{"compound": "Pd₃CoMoP₅", "space_group": "Pbca", "method": "r²SCAN+rVV10", "average volume per atom [Å³ per atom]": 14.5}
{"compound": "Al2RuVO6", "space_group": "R3", "method": "r²SCAN+U", "E_form [eV atom⁻¹]": -2.54}
{"compound": "Be4Si2BPN8", "space_group": "P1", "method": "DFT (r2SCAN)", "average volume per atom [Å³ per atom]": 7.8}
{"compound": "Cu₆Ca₅O₁₂", "space_group": "P2/c", "method": "r²SCAN+U", "average volume per atom [Å³ per atom]": 12.2, "experiment": "volume = 12.23 Å³/atom (diffraction)"}
{"compound": "Sc₂B₃", "space_group": "I4/mmm", "method": "DFT (r2SCAN)", "net spin moment [μ_B/atom]": 0.00}
{"compound": "GeSe₃", "space_group": "C2/m", "method": "r²SCAN+rVV10", "net spin moment [μ_B/atom]": 0.00}
{"compound": "Ni₃CuNaO₈", "space_group": "R3̄m", "method": "hybrid DFT (HSE06)", "E_form [eV atom⁻¹]": -0.82}
{"compound": "Mg3VO4", "space_group": "Cmmm", "method": "DFT (r2SCAN)", "incompressibility [GPa]": 172}